Calculated properties

Compound	Symmetry	System	lab value	Theory	Remark	Result
InNbC2	P63mc	+2.4% biaxial strain in the (11-20) plane	-	RPBE	doubtful	effective mass of electrons 0.66 m0
In5AlN6	P-4m2	+0.75% biaxial strain in the (001) plane	-	PBEsol	-	elastic strain energy 0.637 meV/atom; mean biaxial stress (tension positive) 1.084 GPa
YAlSi₂O₇	C2/m	at the lattice parameters of YScSi₂O₇	-	PBE	-	⟨dNN⟩ 1.746 angstrom; mean Al-site bond distance (CN = 6) 2.035 angstrom
GdCuPb	P6₃/mmc	-	-	r2SCAN	-	net spin moment 2.4 μB/atom
GePb3C3Sn	Pmm2	-	-	r2SCAN	-	ΔHf 1.1 eV/atom
CuSnO₂	-	free-standing 2D crystal, in-plane uniaxial ε = +1.6%, ⊥ shortest lattice translation, other dimensions kept constant	-	PBEsol	-	⟨dNN⟩ 2.008 angstrom; geometric thickness (center to center of the outermost atoms) 1.495 angstrom; shortest Cu–X distance (X in the first shell) 1.926 angstrom; first-shell Cu bond distance (max.) 1.951 angstrom
CsPbBrCl₂ perovskite	P4/mmm	-	CsPbBrCl2 (alloy, Pnma): band gap 2.88 eV	GW (G0W0@PBE)	-	theoretical VBM–CBM gap 2.9 eV
MgZnHgTe3	Imm2	-2% biaxial strain in the (001) plane	-	PBE0@PBE	-	theoretical VBM–CBM gap 2.1 eV